Computed values

[BEEF-vdW] M'-yttrium tantalate, shear strain of +3.6% between the [100] and [010] directions: calculated VBM–CBM gap = 4.10 eV; vs measured: YTaO4 (P2/c): optical gap = 5.1 eV (at an unstated temperature, from absorption and luminescence, on a powder)
[DFT-HSE06] SiC2N4 (space group Pn-3m), (001) in-plane biaxial strain of +2% (remark: doubtful): mh* (harmonic average over directions) = 0.848 m_0
[DFT-HSE06] Hg2CdTe3 (space group I4/mmm): V/N = 28.1 Å³/atom
[SevenNet-0 (machine-learned potential)] Ti3Co3GeSi2 (space group P-6): stiffness matrix element C44 = 66.69 GPa, Poisson's ratio (Voigt–Reuss–Hill average) = 0.361, longitudinal sound velocity vl (polycrystalline) = 6.127 km s⁻¹, polycrystalline transverse sound velocity = 2.860 km s⁻¹, θD from elastic constants = 405.4 K